| formula | space group | system | functional | volume per atom [Å^3/atom] | experiment |
|---|---|---|---|---|---|
| monoclinic Ni3AlSn | P2/m, no. 10 | - | DFT-r2SCAN | 13.3 | - |
| tetragonal SrAcFeReO6 | P4/mmm, no. 123 | - | r2SCAN+U | 12.7 | - |
| Ga2TaO5 | Cc | no spin | DFT-r2SCAN | 11.8 | - |
| tetragonal Ni3Pd4Zn | P4/mmm, no. 123 | - | DFT-r2SCAN | 13.2 | - |
| tetragonal Sr2HfZn | I4/mmm, no. 139 | - | DFT-r2SCAN | 31.7 | - |
| orthorhombic Li2Ca9Ni2Pd5N4 | Pmm2, no. 25 | - | DFT-r2SCAN | 18.2 | - |
| triclinic Al4Mo6O15 | P1, no. 1 | - | r2SCAN+U | 11.3 | - |
| orthorhombic In2AlAs3 | Cmc21, no. 36 | - | r2SCAN+rVV10 | 26.1 | - |
| Nb7B2 | P4/m | - | DFT-r2SCAN | 15.2 | - |
| monoclinic PdSO4 | C2/c, no. 15 | - | DFT-r2SCAN | 14.2 | - |
| antifluorite Na2Se | - | - | SCAN | 25.5 | volume 26.31 Å³/atom (diffraction) |
| monoclinic Ge2Se3 | C2, no. 5 | - | r2SCAN+rVV10 | 27.9 | - |
| Mg2MoO5 | P-1 | - | r2SCAN+U | 10.7 | - |
| monoclinic CuNbO4 | P21/m, no. 11 | - | DFT-r2SCAN | 11.9 | - |
| triclinic BiTa2S7 | P-1, no. 2 | - | r2SCAN+rVV10 | 21.9 | - |
| tetragonal ordered Sn0.25Ge0.5Si0.25 | I-42d, no. 122 | - | DFT-r2SCAN | 24.6 | - |